| Formula | Space group | System | Method | Remark | Result | experiment |
|---|---|---|---|---|---|---|
| AlPO4 | I-4, No. 82 | - | DFT (PBE) | - | bulk modulus 21 GPa | AlPO4 (α-quartz type, P3121): bulk modulus 29.3 GPa (298 K, adiabatic, Hill average from single-crystal constants, ultrasonic pulse) |
| Ga3B2As4Sb | R3m, No. 160 | biaxially strained by +1% in the (0001) plane | DFT (PBE) | - | strain normal to the (0001) plane -0.363 % | - |
| hcp Rh | P6_3/mmc, No. 194 | - | DFT (r2SCAN) | - | volume 13.8 Å³ per atom | Rh (Fm-3m): volume 13.75 Å³/atom (diffraction) |
| Cs2ClBr | Fm-3m, No. 225 | - | DFT (r2SCAN) | without LO-TO splitting | highest zone-center phonon frequency 97 cm⁻¹ | - |
| W3MoO12 | Pmm2, No. 25 | uniaxial strain ε = -2.4% along [010] | PET-OMAD-S (machine-learned potential) | - | volume 13.8 Å³ per atom | - |
| ZnSiN2 | R3m, No. 160 | - | revTPSS | - | mean electron effective mass 0.23 electron masses | - |
| BaPdZnAs2 | C2/m, No. 12 | biaxially strained by +2.4% in the (001) plane | PET-OMAD-S (machine-learned potential) | - | energy relative to the unstrained cell 7.988 meV/atom; mean in-plane stress, positive in tension 2.388 GPa | - |
| TiSi2O6 | C222, No. 21 | biaxially strained by +0.75% in the (001) plane | rigid-ion Morse (force field) | - | energy relative to the unstrained cell 0.639 meV/atom; mean in-plane stress, positive in tension 0.878 GPa | - |
| Ge5Si3 | P3m1, No. 156 | biaxially strained by +1% in the (0001) plane | GFN1-xTB (tight binding) | - | energy relative to the unstrained cell 2.227 meV/atom; mean in-plane stress, positive in tension 1.504 GPa | - |
| WTiTe4 | - | 2D form | DFT (PBEsol) | - | work function 4.95 eV | - |
| CuNiF4 | Cmmm, No. 65 | - | PET-OMat-S (machine-learned potential) | - | lowest optical phonon at the zone centre (negative if imaginary) -205.7 cm⁻¹ | - |
| Lu2Pd2Sn | P4/mbm, No. 127 | - | PET-OMat-S (machine-learned potential) | without LO-TO splitting | highest zone-center phonon frequency 170 cm⁻¹ | - |
| RuSi2 | Fm-3m, No. 225 | - | DFT (r2SCAN) | - | density of states at the Fermi level 0.807 states/eV per atom | - |
| Ru3Ni2Ge2Si3 | Cmmm | - | DFT (LDA) | doubtful: it includes the strain energy of another functional's geometry | formation energy -0.44 eV per atom | - |
| LuAuSn | P6_3mc, No. 186 | at 6 GPa | TPSS | - | density of states at the Fermi level 0.157 states/eV per atom | - |
| KBiO2 | P4mm, No. 99 | - | SevenNet-l3i5 (machine-learned potential) | doubtful: it relaxed to a cell whose proportions differ from the given one's by over 8%; without LO-TO splitting | highest zone-center phonon frequency 330 cm⁻¹ | - |
| HfSn3Se6S2 | - | 2D form | HSE06@PBE | - | ionization potential 6.57 eV | - |
| GdY2N3 | P-3m1 | - | MS2 | doubtful: it includes the strain energy of another functional's geometry | formation energy -1.79 eV per atom | - |
| TiNiCu | I4mm, No. 107 | uniaxial strain ε = +2% along [110] | DFT (PBE) | - | density of states within about 0.2 eV of the Fermi level 0.459 states/eV per atom; mean Fermi velocity 3.616 10⁵ m/s | - |
| PbSnO3 | Amm2, No. 38 | - | DFT (PBEsol) | - | theoretical band gap 1.18 eV | PbSnO3 (Fd-3m): band gap 2.8 eV (powder, UV-vis diffuse reflectance) |
| SnWO5 | Cc, No. 9 | at 4 GPa | HSE06@PBE | - | theoretical smallest direct gap 3.457 eV | - |
| TaNbO5 | P1 | P1 order with 33% unlike pairs | DFT (PBE) | doubtful: it includes the strain energy of another functional's geometry | formation energy -2.74 eV per atom | - |
| perovskite SrTaNO2 | - | biaxially strained by -2.4% in the (001) plane | PET-MAD-S 1.6 (machine-learned potential) | - | volume 12.5 Å³ per atom | - |
| HfZrO4 | R-3m, No. 166 | at 4.5 GPa | MACE-MPA-0 (machine-learned potential) | - | volume 11.0 Å³ per atom | - |